* trirutile Cr2O6Te, without spin polarization: r2SCAN volume 10.4 Å³/atom [lab value: Cr2O6Te (P42/mnm): volume 10.35 Å³/atom (diffraction)]
* MgHg2S3 (Cc): r2SCAN volume 24.9 Å³/atom